{"formula": "In7Te10", "sg": "R32", "xc": "HSE06", "least vertical distance from the electrons' band to the next, near its edge, in HSE06, up to 5 eV [eV]": 0.05}
{"formula": "La₄Pb₂I₂Cl", "sg": "P3̄m1, #164", "xc": "rev-vdW-DF2", "net magnetic moment [μB per atom]": 0.00}
{"formula": "W₃Gd₂O₁₂", "sg": "Pbcn, #60", "xc": "HSE06", "calculated band gap [eV]": 6.19}
{"formula": "TiCa₂O₄", "sg": "Pbam, #55", "xc": "Meep, on r2SCAN with the gap of HSE06", "wire-grid extinction ratio at 193 nm [dB]": 25.2, "wire-grid transmittance at 193 nm [%]": 33}
{"formula": "Hf6In2N", "sg": "Fm-3m", "xc": "r²SCAN", "formation energy [eV per atom]": -0.56}
{"formula": "Cu2ZrSe2S", "sg": "C2/m", "xc": "r²SCAN", "lattice thermal conductivity in its best direction at 300 K by the Boltzmann equation in r2SCAN [W/(m K)]": 2.12}
{"formula": "trigonal BaSi2", "sg": "P-3m1", "case": "(10-11) surface", "xc": "r²SCAN", "work function [eV]": 3.04}
{"formula": "Ti2WPd", "sg": "P4/mmm", "case": "(001) surface", "xc": "r²SCAN", "surface energy [J/m²]": 1.89}
{"formula": "BiAsO₄", "sg": "I4₁/a, #88", "xc": "r²SCAN", "formation energy [eV per atom]": -1.43, "observed": "BiAsO4 (phase not stated): formation enthalpy -795.21 kJ/mol, or -1.3736 eV/atom (298.15 K)"}
{"formula": "Ta7Mo5", "sg": "Cmmm", "xc": "r²SCAN", "volume [Å³ per atom]": 16.9}
{"formula": "GaMgCuTe₃", "sg": "Cm, #8", "xc": "Boltzmann equation in r2SCAN+rVV10", "share of the lattice thermal conductivity that is tunnelling between modes at 300 K by the Boltzmann equation in r2SCAN [%]": 0.56, "ratio of the best direction's lattice thermal conductivity to the worst's at 300 K by the Boltzmann equation in r2SCAN": 1.31, "lattice thermal conductivity in its worst direction at 300 K by the Boltzmann equation in r2SCAN [W/(m K)]": 6.73, "mean width of the phonons, as a share of their frequency, at 300 K by the Boltzmann equation in r2SCAN [%]": 1.32, "mean lattice thermal conductivity in r2SCAN with dispersion forces at 300 K [W/(m K)]": 7.57}
{"formula": "delafossite FeCuO₂", "sg": "R3̄m, #166", "xc": "HSE06", "highest vibration at Γ, without the longitudinal shift, in HSE06 [cm⁻¹]": 697, "strength of the strongest infrared line in HSE06 [km/mol per formula unit]": 2027, "strength per volume of all the infrared lines in HSE06 [km/mol per Å³]": 58.95, "share of the strongest infrared line in the strength of all, in HSE06 [%]": 75, "frequency of the strongest infrared line in HSE06 [cm⁻¹]": 326, "observed": "highest zone-centre phonon 692 cm⁻¹ (delafossite 3R rhombohedral, single crystal, 300 K, polarized micro-Raman)"}